monoclinic Pd4InGaAl4 (space group C2/m, No. 12), -3% [001] uniaxial strain by DFT-PBEsol => mean atomic volume 16 Å³/atom
orthorhombic PtPdNi2 (space group Cmmm, No. 65) by DFT-HSE06 => mean atomic volume 14 Å³/atom
hexagonal Zr6RuIn2 (space group P-62m, No. 189) by DFT-PBEsol => mean atomic volume 21 Å³/atom
orthorhombic Sb2O5 (space group Fdd2, No. 43), biaxially strained by -2% in the (001) plane by DFT-PBEsol => mean atomic volume 14 Å³/atom [measured: unstrained Sb2O5 (C2/c): volume 11.37 Å³/atom (diffraction)]
ZrPd5As (space group P4/mmm) by DFT-PBEsol => mean atomic volume 16 Å³/atom
Na2AsF5 (space group I4mm) by SCAN+rVV10 => mean atomic volume 13 Å³/atom
cinnabar-type HgSe by r2SCAN+D3(BJ) => mean atomic volume 26 Å³/atom [measured: HgSe (F-43m): volume 28.07 Å³/atom (diffraction)]
tetragonal PtTe (space group P42/mmc, No. 131) by DFT-PBEsol => mean atomic volume 26 Å³/atom [measured: PtTe (P63/mmc): volume 19.93 Å³/atom (diffraction)]
orthorhombic CoNi3V2Si6 (space group Fmm2, No. 42) by PET-OMat-S (machine-learned potential) => mean atomic volume 13 Å³/atom
rhombohedral Pb4SnS4Se (space group R-3m, No. 166), biaxially strained by -1% in the (0001) plane by DFT-r2SCAN => mean atomic volume 27 Å³/atom
orthorhombic Ge2Sc (space group Fmmm, No. 69) by DFT-HSE06 => mean atomic volume 19 Å³/atom
cubic In4Sb3Bi (space group P-43m, No. 215), biaxially strained by +3% in the (001) plane by MACE-MPA-0 (machine-learned potential) => mean atomic volume 38 Å³/atom
rhombohedral LiGeNO (space group R3m, No. 160) by DFT-PBEsol => mean atomic volume 11 Å³/atom
rhombohedral Ge5Si3 (space group R3m, No. 160) by GFN1-xTB (tight binding) => mean atomic volume 23 Å³/atom
rhombohedral GaAlAs2 (space group R-3m, No. 166) by SOGGA => mean atomic volume 18 Å³/atom
monoclinic SrGe2Br5Cl (space group Cm, No. 8) by SCAN+rVV10 => mean atomic volume 31 Å³/atom
tetragonal MgRhCu2 (space group P4/mmm, No. 123) by DFT-r2SCAN => mean atomic volume 13 Å³/atom
In4PAsSb2 (space group Pmm2), at 3 GPa by DFT-r2SCAN => mean atomic volume 29 Å³/atom
cubic Ag3Zn (space group Pm-3m, No. 221) by optB88-vdW => mean atomic volume 17 Å³/atom
monoclinic SnSi4Ge2C (space group Pm, No. 6), biaxially strained by +1% in the (001) plane by DFT-r2SCAN => mean atomic volume 20 Å³/atom
orthorhombic Na2VI3F (space group Immm, No. 71) by HSEsol => mean atomic volume 28 Å³/atom
trigonal Cd2HgZn3O6 (space group P3m1, No. 156) by DFT-r2SCAN => mean atomic volume 14 Å³/atom
monoclinic RbCs2K2F5 (space group C2/m, No. 12) by DFT-PBEsol => mean atomic volume 22 Å³/atom
hexagonal Sc2Pb (space group P63/mmc, No. 194) by DFT-HSE06 => mean atomic volume 23 Å³/atom
rhombohedral Sc2AsPO6 (space group R3m, No. 160) by r2SCAN+D3(BJ)-ATM => mean atomic volume 14 Å³/atom
cubic MnRh2Ga (space group Fm-3m, No. 225) by HSEsol => mean atomic volume 13 Å³/atom
tetragonal CuFeI4 (space group I-4, No. 82) by MACE-MPA-0 (machine-learned potential) (remark: not the ground state) => mean atomic volume 41 Å³/atom
inverse perovskite Sr3SnO, biaxially strained by +2.4% in the (001) plane by DFT-HSE06 (remark: doubtful: the result may have an error that comes from the set-up or the analysis) => mean atomic volume 29 Å³/atom
tetragonal Sr2Cu2ZnO2S2 (space group I4/mmm, No. 139) by DFT-PBEsol => mean atomic volume 15 Å³/atom
HgI3 (space group C2) by PET-OMat-S (machine-learned potential) (remark: doubtful: it relaxed to a cell whose proportions differ from the given one's by over 8%) => mean atomic volume 53 Å³/atom
rhombohedral GeC (space group R-3m, No. 166), biaxially strained by -1.5% in the (0001) plane by DFT-PBEsol => mean atomic volume 12 Å³/atom
monoclinic C3BrN (space group P21/m, No. 11) by SCAN+rVV10 => mean atomic volume 18 Å³/atom